Compound, Space group, Functional, Result, experiment
monoclinic YMnCu, C2/m, r²SCAN, enthalpy of formation -0.12 eV/atom, -
Mg5GeAs2, R-3m, r²SCAN+rVV10, D_calc 3.38 g/cm³; E_hull (compound itself excluded from the hull) 26 meV atom⁻¹; cohesive energy per atom 3.00 eV/atom, -
Co4Ni, P4/mmm, r²SCAN, net magnetization 1.66 Bohr magnetons per atom, -
tetragonal LaIr2Si2, I4/mmm, r²SCAN, atomic volume 17.7 A^3/atom, volume = 17.18 Å³/atom (diffraction)
Zr2W3B14, P-6m2, r²SCAN, net magnetization 0.00 Bohr magnetons per atom, -
Cu2ZnGeTe4, I-42m, r²SCAN+rVV10, atomic volume 26.8 A^3/atom, -
tetragonal KCoO2, I-42d, r²SCAN+U+rVV10 fit to orders, magnon bandwidth W from a fit to the energies of magnetic configurations 149 meV; Weiss temperature θ from a fit to spin-configuration energies -1360 K; spin-wave velocity vsw from exchange constants fitted to different magnetic orders 47.8 km/s, -
NbPb8Se, P3m1, r²SCAN, atomic volume 28.6 A^3/atom, -
orthorhombic SrHfO3, Imma, r²SCAN, enthalpy of formation -3.65 eV/atom, "SrHfO3 (monoclinic): formation enthalpy = -1827 kJ/mol, or -3.787 eV/atom"
cubic NaBF4, P-43m, r²SCAN, calculated band gap Eg 8.49 eV, -
LuSc3O6, R3, r²SCAN, net magnetization 0.00 Bohr magnetons per atom, -
triclinic Mn13Fe4Co3B19, P1, r²SCAN, maximum local magnetic moment 2.25 μ_B; μ0M 1.35 T; magnitude of the spin polarisation P at the Fermi energy 38 %; E(lowest non-FM order) − E(FM) 33 meV per magnetic atom, -
YAgTe2, P-421m, r²SCAN+rVV10, enthalpy of formation -1.08 eV/atom, -
double perovskite Sr2CuWO6, -, r²SCAN, shear modulus of elasticity 60 GPa; Young modulus 158 GPa, -
hexagonal LaPt2Al3, P6/mmm, GGA-PBE, D_calc 8.96 g/cm³; cohesive energy per atom 5.24 eV/atom; N(EF) 0.55 per eV per atom, -
RbTlSe2, I-42d, GGA-PBE, atomic volume 37.7 A^3/atom, -
cubic Li3TaSe4, P-43m, "G0W0@r²SCAN, before the exciton", calculated G₀W₀ quasiparticle gap (excitonic effects neglected) 4.61 eV, -
Hf2BTe MAX phase, -, r²SCAN+rVV10, net magnetization 0.00 Bohr magnetons per atom, -
rhombohedral BaHf(BO3)2, R-3, r²SCAN, D_calc 5.53 g/cm³; E_hull (compound itself excluded from the hull) -38 meV atom⁻¹; cohesive energy per atom 6.99 eV/atom, -
monoclinic NaCu4S4, P2/m, r²SCAN, enthalpy of formation -0.43 eV/atom, -
orthorhombic UO2Cl, Cmcm, r²SCAN, enthalpy of formation -3.09 eV/atom, "UO2Cl (phase not stated): formation enthalpy = -1171.1 kJ/mol, or -3.0344 eV/atom (298.15 K)"
hexagonal KBeSi, P-6m2, r²SCAN, atomic volume 23.7 A^3/atom, -
cubic Ba2MgBi6, Fm-3m, r²SCAN+rVV10, shear modulus of elasticity 5 GPa; Young modulus 14 GPa, -
monoclinic CsSbP2S6, P2_1, GGA-PBE, net magnetization 0.00 Bohr magnetons per atom, -
tetragonal Rb3TiCl4F2, I4/mmm, r²SCAN+rVV10, current spin polarization P (maximized over direction) 0.0 %; maximal altermagnetic spin-splitting energy 0.00 eV; avg. altermagnetic splitting ΔE_avg 0.000 eV, -
orthorhombic Ba2TaO3N, Cmme, r²SCAN, atomic volume 16.3 A^3/atom, -
Ti6Os2Zn, I4/mmm, r²SCAN+rVV10, net magnetization 0.00 Bohr magnetons per atom, -
BaFe2O4, P-62m, r²SCAN+U, atomic volume 15.8 A^3/atom, BaFe2O4 (Cmc21): volume = 15.47 Å³/atom (diffraction)
Cs4BiBr3, Imma, HSE06+D3, calculated band gap Eg 0.00 eV, -
rhombohedral KScO2, R-3m, r²SCAN, shear modulus of elasticity 69 GPa; Young modulus 172 GPa, -
tetragonal Y2Sc6O3, I4/mmm, r²SCAN, bulk modulus B0 83 GPa, -
Fe2SbAs, Pmmn, r²SCAN, enthalpy of formation 0.03 eV/atom, -